First-principles data

| formula | case | observed | functional | cell volume per atom [A^3/atom] |
|---|---|---|---|---|
| C49 zirconium disilicide | +2.25% axial strain in the [100] direction | unstrained ZrSi2 (Cmcm): volume 16.71 Å³/atom (diffraction) | TPSS | 16.7 |